- potassium titanium chromium oxide (K6TiCrO7) [Pc]: r²SCAN largest local magnetic moment (spin contribution) 1.820 μ_B
- V5CrO9F3 [Amm2]: PBE+U largest local magnetic moment (spin contribution) 2.940 μ_B
- magnesium chromium nickel oxide (MgCrNiO4) [Pmmn]: r²SCAN largest local magnetic moment (spin contribution) 2.720 μ_B
- CrSBr [Pmmn], +1.6% uniaxial strain along [001]: LDA largest local magnetic moment (spin contribution) 2.670 μ_B, strain energy E_s 0.359 meV per atom, σ (uniaxial, tension positive) 0.337 GPa [measured: CrSBr (Pmmn): ordered moment 3.09 μB (for Cr, at 1.8 K, by neutron diffraction, on a powder)]
- Ba4V3O10 [Fmm2]: PBE+U largest local magnetic moment (spin contribution) 1.010 μ_B
- lutetium manganese copper oxide (LuMn4Cu3O12) [Im-3]: r²SCAN largest local magnetic moment (spin contribution) 3.320 μ_B
- iron chloride (FeCl3), 2D slab: revPBE (remark: not the ground state) largest local magnetic moment (spin contribution) 3.840 μ_B
- σ-Ni2P2O7, +2% biaxial strain in the (001) plane, other dimensions held: GGA-PBEsol (remark: not the ground state) largest local magnetic moment (spin contribution) 1.626 μ_B, strain energy E_s 6.632 meV per atom, ⟨σ_∥⟩ (tension positive) 5.520 GPa
- Ba2NiWO6 [Fm-3m]: r²SCAN largest local magnetic moment (spin contribution) 1.700 μ_B [measured: ordered moment 2.3 μB (perovskite, for Ni, neutron diffraction)]
- Ni2Hg6Zn5 intermetallic [I-43m]: GGA-PBE largest local magnetic moment (spin contribution) 0.000 μ_B
- Gd3Co6Al2 intermetallic [Im-3m]: PBE+U largest local magnetic moment (spin contribution) 7.040 μ_B
- MgMnSeTe [Pm], +2% uniaxial strain along [001]: GGA-PBEsol largest local magnetic moment (spin contribution) 4.176 μ_B, strain energy E_s 2.113 meV per atom, σ (uniaxial, tension positive) 1.561 GPa
- V2GeO4F2 [Pnma], +2% biaxial strain in the (100) plane, other dimensions held: r²SCAN largest local magnetic moment (spin contribution) 1.513 μ_B, strain energy E_s -6.026 meV per atom, ⟨σ_∥⟩ (tension positive) 4.567 GPa
- LiYCrO4 [P21/c]: PBE+U largest local magnetic moment (spin contribution) 1.990 μ_B
- Li4CuCoO4 [P2/m]: GGA-PBEsol largest local magnetic moment (spin contribution) 0.985 μ_B
- cadmium magnesium cobalt oxide (Cd3MgCo2O6) [P31m]: HSE (remark: not the ground state) largest local magnetic moment (spin contribution) 2.682 μ_B